Simulation summary

- Cr3CoSn2 [P4mm, No. 99]: PBEsol+DMFT calculated VBM–CBM gap 0.00 eV
- Sr4PBiO [I4mm]: MACE-MPA-0+D3(BJ) (machine-learned potential) lowest ω_opt(Γ) (< 0 if imaginary) 52.17 cm-1
- CdHgZnSe3 [Imm2, No. 44]: Stillinger-Weber (force field) atomic volume 26.1 A^3/atom
- MgAgNiAl [F-43m, No. 216]: LDA atomic volume 14.1 A^3/atom
- ZnTe [P6422, No. 181]: HSE06 (remark: without LO-TO splitting) highest optical phonon frequency at Γ 191 cm-1; vs expt.: ZnTe (zinc blende, F-43m): highest zone-centre phonon 177 cm⁻¹ (single crystal, 300 K, off-resonance Raman)
- Heusler FeCo2Ge [Fm-3m], +0.8% uniaxial strain along [111]: HSE06 N(E) within ~0.2 eV of E_F 0.117 states/eV per atom, spin polarization near the Fermi level 99.78 %, max. atomic spin moment m_s 3.311 μB, E_strained − E_unstrained 0.718 meV per atom, uniaxial tensile stress (negative in compression) 2.487 GPa
- ordered In0.5Ga0.25Al0.25P [Pm, No. 6], -2% uniaxial strain along [010]: HSE06 calculated direct gap E_g,dir 1.744 eV, E_strained − E_unstrained 3.327 meV per atom, uniaxial tensile stress (negative in compression) -2.332 GPa
- RuIr2 [I4/mmm, No. 139]: LDA+SOC N(E) within ~0.2 eV of E_F 0.859 states/eV per atom, mean Fermi speed 5.969 10⁵ m/s
- TaNb2N3 [P63/mmc, No. 194]: WC calculated VBM–CBM gap 0.00 eV
- Ba2AuN [R3m, No. 160]: rMGGAC hole eff. mass (directional harmonic avg.) 1.020 m_0
- ordered Cs0.5K1.5Te [P-4m2, No. 115]: PBEsol Debye temperature Θ_D from the average sound velocity 124.2 K
- K2AuBr2Cl2 [Cmmm, No. 65], -1.5% biaxial strain in the (001) plane, other dimensions held: HSE06 (remark: without LO-TO splitting) highest optical phonon frequency at Γ 269 cm-1
- NbTaS3Se [P3m1]: rVV10 N(E) within ~0.2 eV of E_F 0.616 states/eV per atom, G_Hill 29.38 GPa, Hill-averaged Young's modulus 72.84 GPa, c11 143.4 GPa, c12 31.09 GPa, c13 16.36 GPa
- PtRh2 [P-3m1]: r²SCAN+rVV10 calculated VBM–CBM gap 0.00 eV
- BaP3 [C2/m, No. 12], +3% biaxial strain in the (100) plane, other dimensions held: HSE06 calculated VBM–CBM gap 1.23 eV
- CaZr2TeO8 [Cmmm], -1.5% biaxial strain in the (001) plane: HSE06 calculated direct gap E_g,dir 4.609 eV, E_strained − E_unstrained 6.017 meV per atom, direction-averaged in-plane stress σ_ip (positive for tension) -5.130 GPa
- InGaN2 [R3m], at 8 GPa: HSE06 calculated VBM–CBM gap 1.44 eV; vs expt.: In0.5Ga0.5N (alloy, wurtzite, P63mc): band gap 1.75 eV (film, 295 K, optical absorption)
- Cu2O [Pn-3m], +3% biaxial strain in the (111) plane, other dimensions held: r²SCAN direction-averaged in-plane stress σ_ip (positive for tension) 6.846 GPa
- MnFe5Al3 [Fmm2]: PBEsol (remark: doubtful) density 6.811 g/cc, mean distance to the closest neighbouring atom 2.392 Å, lattice parameter a 3.744 Å, unit-cell parameter b 11.25 Å, c-axis length 9.615 Å, average distance between Mn and its 8 nearest neighbours 2.446 Å
- ordered Hf0.8Zr0.2S1.2Se0.8 [P3m1, No. 156]: optB88-vdW (remark: doubtful: it includes the strain energy of another functional's geometry) enthalpy of formation -1.63 eV atom⁻¹
- ordered Cd0.25Hg0.25Zn0.5S [I-4, No. 82]: PET-OMAD-S (machine-learned potential) bulk modulus 67 GPa
- CdMn2ZrO6 [R3, No. 146]: PBEsol+U electron band mass 3.22 m_0
- Hf6NiGe2 [P-62m, No. 189]: HSE06 enthalpy of formation -0.55 eV atom⁻¹
- BaAg2Si2 [I4/mmm, No. 139], +1% biaxial strain in the (110) plane: LDA (VWN) N(E) within ~0.2 eV of E_F 0.368 states/eV per atom
- TaNO [I41md, No. 109], +1.5% biaxial strain in the (001) plane, other dimensions held: BEEF-vdW calculated direct gap E_g,dir 1.982 eV; vs expt.: unstrained TaNO (C2/m): smallest direct gap 2.59 eV (powder, optical)
- AgSeF6 [Fm-3m]: LDA atomic volume 17.1 A^3/atom
- TiTa2W3 [Cmm2, No. 35]: HSE06 N(E) within ~0.2 eV of E_F 0.750 states/eV per atom
- Ba3Mg3Sb2AsH3 [R3, No. 146]: PET-MAD-S 1.6 (machine-learned potential) atomic volume 24.8 A^3/atom
- ordered Pb2HgSeTe0.5S1.5 [C2, No. 5]: r²SCAN (remark: doubtful) hole eff. mass (directional harmonic avg.) 0.794 m_0
- Zn2Ga2O5 [R3m, No. 160]: r²SCAN+D4 atomic volume 10.8 A^3/atom
- In2B2AsP3 [P3m1]: HSE06 N(E) within ~0.2 eV of E_F 0.220 states/eV per atom
- LuIn2Ga2N5 [Imm2, No. 44]: r²SCAN density 7.287 g/cc, mean distance to the closest neighbouring atom 2.056 Å, lattice parameter a 3.402 Å, unit-cell parameter b 3.409 Å, c-axis length 24.13 Å, average nearest-neighbor distance at the 4-coordinate Lu site 2.164 Å